According to HSE03, In6AlAs7 (Cm) (+1.6% uniaxial strain along [100]) has a calculated Eg (direct) of 0.446 eV.
At the HSE06@PBE level, tetragonal calcium lead tin oxide CaPbSn₂O₆ (P4/mmm) shows a calculated Eg (direct) of 4.402 eV.
According to HSE06 hybrid DFT, cubic potassium antimonide (Fm3̄m) has a calculated Eg (direct) of 1.532 eV. Experimentally, it has a band gap of 1.4 eV (cubic, p-type photocathode).
At the rSCAN level, trigonal tin dioxide (P3₂21) shows a calculated Eg (direct) of 2.332 eV. Measurements on SnO2 (rutile, P42/mnm) find a band gap of 3.62 eV (298 K).
According to PBE0@PBE, cubic BaSnO3 (Pm-3m) has a calculated Eg (direct) of 3.141 eV. In experiments on it, the smallest direct gap is 3.1 eV (cubic perovskite, single crystal, optical transmission).
At the TASK level, trigonal GaAl₂PAs₂ (P3m1) (under biaxial strain of +1% in the (0001) plane) shows a calculated Eg (direct) of 2.372 eV.
According to DFT (PBEsol), rhombohedral yttrium indium nitride Y₂In₃N₅ (R3̄m) (constrained to the Y₂Sc₃N₅ lattice) has a calculated Eg (direct) of 1.619 eV.
According to GW (G0W0 from PBE), monoclinic gallium aluminum phosphide GaAl₅P₆ (Cm) has a calculated Eg (direct) of 2.888 eV.
At the r2SCAN meta-GGA level, rhombohedral copper silver oxide CuAg₇O₄ (R3̄m) shows a calculated Eg (direct) of 0.165 eV.
At the HSE06@PBE level, chalcopyrite lithium gallium telluride shows a calculated Eg (direct) of 2.454 eV. In the lab, it shows a band gap of 2.31 eV (chalcopyrite).
According to HSE06@PBE, monoclinic Sb₄SeTe₅ (Cm) (remark: doubtful: the step to a band edge, which was taken from another method's bands, may not hold here) has a calculated Eg (direct) of 0.379 eV.
At the AM05 level, tetragonal CdZn₂S₂Se (I4̄m2) (+2% [100] uniaxial strain) shows a calculated Eg (direct) of 1.249 eV.